First-principles data

ZrTiO4 in Cmmm, +1.6% biaxial strain in the (100) plane, other dimensions held by DFT-PBE (remark: without LO-TO splitting) => maximum zone-center phonon frequency (no LO-TO splitting) 730 cm^-1 [lab value: unstrained ZrTiO4 (alloy, Pbcn): highest zone-centre phonon = 799 cm⁻¹ (Raman spectroscopy)]
BiSbAs2O10 in P-1, +2% biaxial strain in the (100) plane, other dimensions held by DFT-PBE => average electron effective mass 0.73 m_0
SrPbHfTiO6 in Pmm2, -1.2% uniaxial strain along [100] by PET-MAD-S 1.6 (machine-learned potential) => energy difference ΔE with respect to the unstrained lattice 1.383 meV/atom, uniaxial stress (tension positive) -2.741 GPa
Zn3SeTe2 in P3m1 by DFT-PBE => elastic Debye temperature θD 230.7 K
Mn2Fe3Co3 in Pmm2 by DFT-PBEsol (remark: doubtful) => average DOS within approximately ±0.2 eV of the Fermi level 1.223 states/eV per atom, spin polarization around the Fermi energy 20.04 %, largest local magnetic moment (spin contribution) 1.545 μ_B
Mg2SSe in P-4m2, +2% biaxial strain in the (001) plane by DFT-PBEsol => lowest zone-center optical phonon frequency (negative if imaginary) 102.5 cm^-1, average ε∞ 4.477, orientationally averaged refractive index in the long-wavelength limit 2.116, birefringence (ne − no) -0.002
MgZn3O4 in P3m1, +4.5% uniaxial strain along [0001] by DFT-PBEsol => lattice parameter along the a axis 3.207 Å, unit-cell parameter c 10.83 Å, density 4.896 g/cc, nearest-neighbor distance averaged over all atoms 1.982 Å, shortest O–X distance (X in the first shell) 1.967 Å, longest O bond length in the first coordination shell 2.008 Å
Ga2Al3As4Sb in R3m by DFT-PBEsol (remark: doubtful: the gap is so narrow that the bands may be inverted) => reciprocal of the direction-averaged inverse hole effective mass 0.188 m_0
BaPbZr2O6 in Pmm2, +3% biaxial strain in the (001) plane, other dimensions held by vdW-DF (remark: doubtful) => reciprocal of the direction-averaged inverse hole effective mass 1.732 m_0
Pt2GeSi in Pmn2_1, +1% biaxial strain in the (010) plane by SevenNet-l3i5 (machine-learned potential) => V/N 16 Å3/atom
monoclinic double perovskite Ba2NdNbO6 in C2/m by DFT-PBE => largest local magnetic moment (spin contribution) 2.798 μ_B
In2SeS, nanosheet, +4% uniaxial strain in its plane, at right angles to a shortest lattice vector by DFT (LDA) => calculated Eg (direct) 1.487 eV